DFT results

OFR2 gives Mg₇MnO₈ (P4/mmm) a magnetic moment of 0.31 Bohr magnetons per atom.
rVV10 gives C₈H₁₆N₂O₈S₂ (P1̄) ([001] axis strained uniaxially by -0.5%) a cell volume per atom of 9.0 Å3/atom. Experimentally, unstrained C8H16N2O8S2 (P-1) has a volume of 9.32 Å³/atom (295 K, diffraction).